DFT results

Na2ZnH4 [I-4] by DFT-r2SCAN -> bulk elastic modulus 15 GPa
Rb2VBr4F2 [I4/mmm] by r2SCAN+U+rVV10 -> E_form -1.99 eV/atom
Ba2SrI6 [P-6] by r2SCAN+rVV10 -> magnetic moment 0.00 μB per atom
Na3Co2SiO6 [C2/m] by DFT-r2SCAN -> magnetic moment 0.00 μB per atom
LiMnCrF6 [P2/c, no. 13] by DFT-PBE -> maximum local magnetic moment 4.04 μB, spontaneous magnetization 0.70 T, E(lowest non-FM order) − E(FM) 5 meV per magnetic atom [experiment: LiMnCrF6 (phase not stated): saturation moment per atom 0.456 μB (4.2 K)]
CsTaSe3 [Cmc21] by DFT-HSE06 -> calculated energy band gap 0.52 eV
iron metagermanate clinopyroxene by DFT-r2SCAN -> calculated energy band gap 0.09 eV
LuCl3 (lutetium(III) chloride) [P63/mmc, no. 194] by r2SCAN+rVV10 -> E_form -2.50 eV/atom [experiment: LuCl3 (C2/m): formation enthalpy -226 kcal/mol, or -2.45 eV/atom (298 K, critical evaluation of experiments)]
Cs2TlGaF6 [Fm-3m, no. 225] by DFT-PBEsol -> E_form -2.60 eV/atom
Cs4Mn5Fe3As8 [C222, no. 21] by DFT-r2SCAN -> magnetic moment 0.00 μB per atom
Ba6Pb2O [P4/mnc, no. 128] by r2SCAN+rVV10 -> E_form -1.08 eV/atom
ScFeGe [P-62m, no. 189], double counting: fixed, kelvin: 600 by PBEsol+DMFT at 600 K with a fixed double counting, paramagnetic -> DMFT spectral gap in the paramagnetic state 0.0 eV, DFT+DMFT mass enhancement factor 2.6, DMFT electronic specific heat coefficient per formula unit 31.9 mJ/(mol K²), max. long-lived local moment mz (DMFT, PM phase) 1.4 μB, largest DMFT instantaneous local moment m_inst along the spin quantisation axis 2.17 μB
La2MnPdO6 [P21/c] by DFT-PBE -> crystal density 6.90 g/cm3, energy relative to competing phases 92 meV/atom, atomization energy per atom 5.77 eV/atom, DOS at the Fermi level 0.24 per eV per atom
RbPbSb [Imm2, no. 44] by r2SCAN+rVV10 -> lowest zone-center optical phonon frequency 31 1/cm, wavenumber of the highest vibrational mode at the Brillouin zone center with TO–LO splitting 167 1/cm
Sr2BN2I [P-6m2, no. 187] by r2SCAN+rVV10 -> volume 23.1 Å3/atom [experiment: Sr2BN2I (P21/m): volume 23.97 Å³/atom (diffraction)]
SiB3 (triboron silicide) [P2/m, no. 10] by DFT-r2SCAN -> magnetic moment 0.00 μB per atom